{"formula": "Cu₄O₃", "sg": "I4₁/amd", "xc": "r2SCAN+D3", "a-axis lattice constant [angstrom]": 5.760, "lattice parameter c [angstrom]": 9.844, "measured": "a = 5.84, c = 9.93 Å (paramelaconite, tetragonal)"}
{"formula": "orthorhombic GeS₂", "sg": "Fdd2", "xc": "B3LYP", "remark": "it relaxed far from the starting structure", "a-axis lattice constant [angstrom]": 11.116, "unit cell dimension b [angstrom]": 23.290, "lattice parameter c [angstrom]": 8.588, "measured": "a = 11.66, b = 22.34, c = 6.86 Å (diffraction, on the paper's own axes)"}